Simulation summary

hexagonal cadmium telluride, initial space group Cmc21 by PBE => Voigt–Reuss–Hill shear modulus 12.99 GPa, Hill Young's modulus E<sub>H</sub> 34.68 GPa, C<sub>11</sub> 53.37 GPa, C<sub>12</sub> 28.33 GPa, C<sub>13</sub> 22.38 GPa [measured: CdTe (F-43m): shear modulus 14.2 GPa; CdTe (zincblende, F-43m): Young's modulus 37 GPa]
Tl<sub>6</sub>SiGeF<sub>14</sub> in Cmmm by PBEsol => cell volume per atom 16.6 Å³/atom
wurtzite beryllium telluride by PBE+D3 => heat of formation -0.20 eV atom⁻¹
zinc-blende MgSe in F-43m by PBEsol => K<sub>0</sub> 47 GPa [measured: MgSe (Fm-3m): bulk modulus 62.8 GPa (powder, energy-dispersive X-ray diffraction under pressure)]
NbZrCrN3 in I4mm by PBEsol => magnetization M 0.00 μB/atom
copper(II) selenide (CuSe) in P6<sub>3</sub>/mmc, initial structure: NiAs type by MACE-MPA-0 (machine-learned potential) => heat of formation -0.06 eV atom⁻¹ [measured: CuSe (α, P63/mmc): formation enthalpy -39.5 kJ/mol (298.15 K, direct synthesis calorimetry)]
ScB<sub>7</sub>N<sub>8</sub> in Cm, uniaxially strained by +2% along [010] by PBE+D3(BJ) => electron effective mass 1.13 m0
zirconium niobium tantalum silicide (ZrNbTa<sub>2</sub>Si<sub>4</sub>) in Pmmm, under 6 GPa pressure by WC => DOS within ~0.2 eV of E<sub>F</sub> 0.454 states/eV per atom
VReS4, atomically thin sheet, +1% in-plane biaxial strain by HSE06 => ionization energy 6.04 eV
protactinium nitride (PaN) in P6<sub>3</sub>/mmc by r²SCAN => heat of formation -1.28 eV atom⁻¹
zirconium tetrachloride (ZrCl<sub>4</sub>) in P2/c by r²SCAN => calculated bandgap energy 4.02 eV
calcium hafnium oxide (CaHf<sub>2</sub>O<sub>5</sub>) in Cmcm, -1.5% biaxial strain parallel to (001) by r²SCAN => orientationally averaged effective hole mass (harmonic average) 1.875 m0, E<sub>strain</sub> 6.762 meV/atom, average of the two in-plane principal stresses (tension taken as positive) -4.838 GPa
Ni<sub>3</sub>Sc<sub>4</sub>O<sub>6</sub>F<sub>6</sub> in I-43m by PBE+U => magnetization M 0.10 μB/atom
gallium aluminum arsenide (Ga<sub>2</sub>AlAs<sub>3</sub>) in P3m1, +2.4% biaxial strain parallel to (0001) by GLLB-SC => electron effective mass 0.07 m0
cubic cesium lead bromide, uniaxially strained by -2.4% along [111] by r²SCAN => cell volume per atom 41.8 Å³/atom [measured: unstrained CsPbBr3 (Pm-3m): volume 40.45 Å³/atom (diffraction)]
intermetallic NiAgRu<sub>2</sub> in P4mm by SevenNet-0 (machine-learned potential) => K<sub>0</sub> 190 GPa
Ti7IrSi8 in Pm by LDA => calculated bandgap energy 0.00 eV
chromium germanium telluride (CrGeTe<sub>3</sub>) in R-3, lattice fixed to that of CrSiTe<sub>3</sub> by r2SCANh => largest atomic spin magnetic moment 3.376 Bohr magnetons [measured: unstrained CrGeTe3 (layered van der Waals crystal, ferromagnetic, R-3): ordered moment 3 μB (single crystal, for Cr, 10 K, magnetization)]
tin tungsten oxide (SnWO<sub>5</sub>) in I4mm by PBEsol => cell volume per atom 18.6 Å³/atom
Ca2HfRuO6 in P4/mmm, at the lattice parameters of Sr2HfRuO6 by PBEsol (remark: doubtful) => DOS within ~0.2 eV of E<sub>F</sub> 0.325 states/eV per atom, spin polarization around the Fermi energy -15.81 %, largest atomic spin magnetic moment 0.961 Bohr magnetons
WS3 in P4/ncc by HSE06 => calculated bandgap energy 1.38 eV
α-Sn in Fd-3m by LDA (remark: doubtful) => DOS within ~0.2 eV of E<sub>F</sub> 0.029 states/eV per atom
BiSbSe<sub>2</sub>Te, 2D form, ε<sub>xx</sub> = +4%, other strain components zero, x ∥ shortest lattice vector by PBEsol => ionization energy 5.69 eV
Sr2TiZrO6 in I4/m by PBE => cell volume per atom 13.2 Å³/atom